Computed values

DFT-PBEsol predicts that barium polonide (BaPo) in #225 has an average volume per atom of 44 Å3/atom. DFT-r2SCAN gives a (01-12) slab of Pb2Ca3Sr3O8 in #160 an E_surf of 0.5 J/m2. DFT-r2SCAN predicts that PbMg4GeV2O12 in I212121 has a formation enthalpy of -2.5 eV per atom. DFT-r2SCAN gives V2AgLuTe4 in #11 a bulk modulus of 46 GPa. DFT-r2SCAN predicts that Pd2PtHgIn2 in Pmc21 has a bulk modulus of 133 GPa. DFT-r2SCAN gives InKO2 in #166 a modulus of elasticity in shear of 54 GPa and a Young's modulus (Y) of 139 GPa. DFT-r2SCAN predicts that SrFe4O7 in P312 has a volumetric mass density of 4.60 g/cm³, a formation energy with respect to competing phases of 24 meV per atom and an atomization energy per atom of 5.29 eV per atom. r2SCAN+rVV10 gives praseodymium oxytelluride (Pr2O2Te) in #139 an average volume per atom of 22 Å3/atom. When it is measured, the volume is 21.16 Å³/atom (diffraction). r2SCAN+rVV10 gives CdMgSe4 in #148 a magnetization M of 0.0 μB per atom. DFT-r2SCAN gives vanadium dioxide fluoride (VO2F) in #9 (remark: without LO-TO splitting) a highest phonon wavenumber at q = 0 (without LO–TO splitting) of 1046 cm^-1. r2SCAN+rVV10 predicts that ErSi in Pnma has a volumetric mass density of 7.87 g/cm³, a formation energy with respect to competing phases of -71 meV per atom and a total density of states (TDOS) at E_F of 0.42 per eV per atom. When ErSi (Pnma) is measured, the density is 7.874 g/cm³ (FeB type, X-ray). HSE06+D3 gives trifluorosulfonium tetrafluoroborate ((SF3)(BF4)) in #62 a calculated E_g (direct) of 7.63 eV and a volumetric mass density of 2.38 g/cm³. DFT-r2SCAN gives CuLi2 in #191 a formation enthalpy of 0.0 eV per atom. DFT-HSE06 gives CsYZnTe3 in Cmcm a calculated E_g (direct) of 2.19 eV. DFT-r2SCAN predicts that Zr2Nb4Pb in I4/mmm has a magnetization M of 0.0 μB per atom. r2SCAN+rVV10 predicts that BaGe2PN5 in P212121 has a bulk modulus of 87 GPa. DFT-HSE06 predicts that CoCa3N3 in #176 has a calculated E_g (direct) of 2.12 eV. r2SCAN+rVV10 predicts that AlInMgS4 in #74 has an average volume per atom of 20 Å3/atom. DFT-HSE06 predicts that WNb2Mg4O12 in #148 has a calculated energy band gap of 4.4 eV. DFT-r2SCAN predicts that Zn2Au4Ca in #139 has a volumetric mass density of 12.47 g/cm³, a formation energy with respect to competing phases of -7 meV per atom, an atomization energy per atom of 3.15 eV per atom and a total density of states (TDOS) at E_F of 0.29 per eV per atom. r2SCAN, an upper bound gives barium monoxide (BaO) in #194 a polar well depth of 0.0 meV per atom and a polarisation reversal barrier of 0.0 meV per atom. r2SCAN+U gives V10SrO15 in #64 a modulus of elasticity in shear of 85 GPa and a Young's modulus (Y) of 219 GPa. Boltzmann transport in two models of scattering (r2SCAN's bands fitted to HSE06's, with spin-orbit coupling) predicts that Ni5Ti4Li4Ge5 in #82 (temperature: 600, bands: hse06, doping: 21) has a two-signed Seebeck coefficient S (T = 600 K) of 38 uV/K. DFT-r2SCAN gives Pt6VSc in #225 a formation enthalpy of -0.8 eV per atom.